Simulation summary

PW91 predicts that neutral interstitial F in monoclinic YSc₂N₃ (P2/m, No. 10) (periodic cell with 24 atoms) has a computed energy gap between occupied and unoccupied states of 0.000 eV.
optB88-vdW gives a Bi substitutional on Ge in tetragonal IrPdGe (P4/nmm, No. 129) (1 of 8 replaced) (remark: doubtful: it includes the strain energy of another functional's geometry) a ΔE_sub of 1.34 eV.
rev-vdW-DF2 gives an isolated sheet of rhombohedral GeSb₂SeTe₃ (R3m, No. 160) (1L nanosheet) (remark: doubtful) an IP of 5.25 eV.
DFT-PBEsol gives a P substitutional on C (next to 4 Ta) in trigonal TaSiC₂ (P3m1, No. 156) (1 of 16 replaced) a lattice parameter along the a axis of 3.191 Å, a cell length c of 11.12 Å, an average of the 4 shortest interatomic distances from the doping site of 2.384 Å and a ΔV/V (per-atom volumes) of 0.772 %.
HSE06+D3(BJ) gives the (010) face of monoclinic PbZnO₂ (P2₁/m, No. 11) (9.2 Å thin film) (remark: doubtful: the cells may differ in a second way, such as a distortion that only some of them made, so their differences needn't come from the stated change) a computed E_g^dir of 3.610 eV.
DFT-HSE06 gives an isolated sheet of rhombohedral BiSbTe₃ (R3m, No. 160) (N = 2 layers) (remark: doubtful) an IP of 4.95 eV.
DFT-PBEsol gives tetragonal Pb₂TeS (P4/mmm, No. 123) a bulk modulus K of 51 GPa.
DFT-PBEsol predicts that the (11-20) face of hexagonal La₂AgCuSi₂ (P-6m2, No. 187) (4.2 Å thin film) has an IP of 3.53 eV.
PBE0@PBE predicts that a Mo substitutional on Nb in monoclinic yttrium niobate (P2/c, No. 13) (1 of 4 replaced) (remark: doubtful) has a computed widest band gap in the vicinity of the Fermi level of 2.547 eV. Measurements on undoped YNbO4 (monoclinic fergusonite, C2/c) find a band gap of 4.56 eV (powder, 300 K, diffuse reflectance).
DFT-PBE gives monoclinic Fe₂AlGaF₁₀ (C2/m, No. 12) a net magnetic moment μ of 0.57 μB per atom.
DFT-PBE gives the (110) face of CsCl-type ruthenium aluminide (4.2 Å thin film) a density of states within about 0.2 eV of the Fermi energy of 1.482 states/eV per atom.
DFT (LDA) gives a sheet of MoSeTe (Cm) (2 layers) (remark: doubtful) a hole effective mass (harmonic mean over directions) of 0.790 m0.